According to EAM (force field), CuAl6 (R-3) has an average volume per atom of 16.0 Å³/atom. At the B3LYP level, Cd2BeSeTe2 (I-4m2) shows a calculated minimum direct band gap of 2.193 eV. At the GW (G0W0@PBE) level, MgHgS₂ (P-4m2, no. 115) (uniaxially strained by -2% along [001]) shows a calculated band-gap energy of 1.98 eV. At the DFT (LDA) level, Ba₂Cl₃F (Pn-3m, no. 224) shows a Γ-point frequency of the computational cell's topmost phonon branch of 217.6 cm⁻¹. At the PBEsol on HSE06 bands+SOC level, zinc-blende AlAs (F-43m) (-2.25% biaxial strain in the (001) plane) shows an isotropically averaged electron mobility μ_e at room temperature of 539.4 cm2/V·s, a directionally averaged electron mobility in the plane of the applied strain at room temperature of 466.9 cm2/V·s, a μ_e,⊥(300 K) along the strain-plane normal of 684.4 cm2/V·s, a hole mobility μ_h at room temperature (averaged over directions) of 341.8 cm2/V·s, an average hole mobility in the strained plane at room temperature of 385.8 cm2/V·s and a hole mobility μ_h normal to the plane of strain at room temperature of 253.9 cm2/V·s. Measurements on unstrained AlAs (zincblende, F-43m) find an electron mobility of 280 cm²/(V s) (300 K) and a hole mobility of 105 cm²/(V s). At the PET-OMAD-S (machine-learned potential) level, Zn₄SeTe₃ (P-4m2, no. 115) shows an average volume per atom of 26.5 Å³/atom. At the DFT (PBE) level, ScAuGe (P6₃mc, no. 186) (-1% isotropic strain within the (0001) plane) shows a strain-induced change in total energy of 3.031 meV/atom and a ⟨σ_∥⟩ (tension positive) of -2.520 GPa. According to DFT (PBEsol), full-Heusler ScNi₂Sn has an average volume per atom of 14.7 Å³/atom. In experiments on it, the volume is 15.10 Å³/atom (diffraction).